Simulation summary

PBE+D3(BJ) gives S4TiZr (P3m1) (remark: without LO-TO splitting) a highest Γ-point phonon frequency of 365 cm^-1.
r2SCAN meta-GGA predicts that AlSnTe2 (P4/mmm) (remark: without LO-TO splitting) has a highest Γ-point phonon frequency of 98 cm^-1.
PBE+D3(BJ) predicts that CGePb2 (P3m1) (remark: without LO-TO splitting) has a highest Γ-point phonon frequency of 432 cm^-1.
revPBE+D3(BJ) predicts that BLiSe2 (P3m1) (ε_biax = +1.5% in the (0001) plane) (remark: without LO-TO splitting) has a highest Γ-point phonon frequency of 785 cm^-1.
PET-OMat-S (machine-learned potential) predicts that Li2NbO6V (R3) (remark: without LO-TO splitting) has a highest Γ-point phonon frequency of 861 cm^-1.
Stillinger-Weber (force field) predicts that Cd2TeS (P-4m2) (remark: without LO-TO splitting) has a highest Γ-point phonon frequency of 362 cm^-1.
DFT (PBE) predicts that Pb2V2O7 (Fd-3m) (remark: without LO-TO splitting) has a highest Γ-point phonon frequency of 666 cm^-1.
DFT (PBE) gives a nanosheet of Se2Zr (remark: without LO-TO splitting) a highest Γ-point phonon frequency of 250 cm^-1.
MACE-MPA-0 (machine-learned potential) gives InLaO4Sr (I4mm) (remark: without LO-TO splitting) a highest Γ-point phonon frequency of 666 cm^-1.
PET-OMAD-S (machine-learned potential) predicts that AlInN3Sc (Cm) (remark: without LO-TO splitting) has a highest Γ-point phonon frequency of 711 cm^-1.
GFN1-xTB (tight binding) predicts that CSi5 (I-4m2) (remark: without LO-TO splitting) has a highest Γ-point phonon frequency of 503 cm^-1.
DFT (PBE) predicts that SiTi (Cmmm) (ε_biax = +1.5% in the (001) plane) (remark: without LO-TO splitting) has a highest Γ-point phonon frequency of 349 cm^-1.
PBE+D3(BJ) predicts that 3R-WS2 (R3m) (+1.6% uniaxial strain along [11-20], other dimensions held) (remark: without LO-TO splitting) has a highest Γ-point phonon frequency of 427 cm^-1. In experiments on unstrained WS2 (P63/mmc), the highest zone-centre phonon is 438.3 cm⁻¹ (powder, 300 K, infrared reflectance).
PW91 predicts that a nanosheet of HfSSe (+1.6% in-plane biaxial strain) (remark: without LO-TO splitting) has a highest Γ-point phonon frequency of 291 cm^-1.
MACE-MPA-0 (machine-learned potential) gives CdCu4Mg3O8 (Pm) (remark: without LO-TO splitting) a highest Γ-point phonon frequency of 516 cm^-1.
DFT-LDA gives a nanosheet of SSeSn (in the WSSe lattice) (remark: without LO-TO splitting) a highest Γ-point phonon frequency of 263 cm^-1.